Computed values

## Hf2SSe2Te (space group P3m1), Sb substituting for Te, 1 in 4
vdW-DF2 results
density of states within about 0.4 eV of the Fermi level: 0.214 states/eV per atom

## Be3Cu (space group C2/m), neutral vacancy on the copper sublattice, supercell of 24 atoms
PBE+D3(BJ) results
density of states within about 0.4 eV of the Fermi level: 0.160 states/eV per atom

## rutile-type ruthenium dioxide, (100) facet, d_slab = 11.2 Å
GGA-PBEsol results
work function: 5.69 eV
lab value: RuO2 (P42/mnm): work function = 4.9 eV

## sodium chromite (space group C2/m), neutral sodium antisite on the chromium site, supercell of 32 atoms
GGA-PBEsol results
remark: doubtful: the moment doesn't fit the electron count, so bands are partly filled on this k-mesh
net spin moment of the cell: 2.337 μB
largest spin moment on one atom: 2.591 μB

## bismuth telluroiodide (space group P63mc), 2D sheet, 1 layer thick
PBE+D3(BJ) results
remark: doubtful
electron affinity: 3.92 eV

## geikielite (magnesium titanate) (space group R-3), (11-20) facet, d_slab = 10.1 Å
GGA-PBEsol results
surface energy: 1.41 J/m²

## Ti3CN2 (space group Immm)
PET-OMat-S (machine-learned potential) results
volume: 9.8 Å³ per atom

## WMoTe4 (space group P-6m2), neutral tungsten antisite on the molybdenum site, 24-atom supercell, referenced to the pure elements
GGA-PBE results
remark: doubtful: it includes the strain energy of another functional's geometry
formation energy: 0.60 eV

## Ni2CuSn (space group Ama2), (100) facet, d_slab = 4.3 Å
RPBE results
remark: doubtful: it includes the strain energy of another functional's geometry
surface energy: 1.11 J/m²

## InAlPAs (space group R3m), (11-20) facet, d_slab = 8.1 Å
RPBE results
ionization potential: 5.20 eV

## Al5P4As (space group R3m), S substituting for P (site 1 of 4), 1 in 12
revPBE results
remark: doubtful
net spin moment of the cell: 0.002 μB
largest spin moment on one atom: 0.000 μB

## chalcopyrite copper indium sulfide
GGA-PBEsol results
lattice constant a: 5.484 Å
lattice constant c: 11.05 Å
density: 4.845 g/cm³
mean distance to the nearest neighbour: 2.334 Å
shortest distance between two atoms: 2.284 Å
lab value: a = 5.523, c = 11.125 Å (single crystal, powder X-ray diffraction), density = 4.75 g/cm³ (chalcopyrite)

## Na2CdSnS4 (space group I-42m), (001) facet, d_slab = 13.1 Å
GGA-PBE results
remark: doubtful: it includes the strain energy of another functional's geometry
surface energy: 0.63 J/m²

## PbSnS2 (space group P21/m)
rev-vdW-DF2 results
volume: 25.6 Å³ per atom

## trigonal tellurium (space group P3221), (10-11) facet, d_slab = 14.8 Å
GGA-PBE results
work function: 4.55 eV
lab value: Te (A8, P3121): work function = 4.76 eV (photoelectric)

## AlSc4N5 (space group I4/m), oxygen at the nitrogen position (next to 2 Al and 4 Sc), 1/15 substitution
GGA-PBEsol results
lattice constant a: 6.916 Å
lattice constant c: 4.437 Å
mean distance from the doped site to its 6 nearest neighbours: 2.253 Å
change in volume per atom: -0.329 %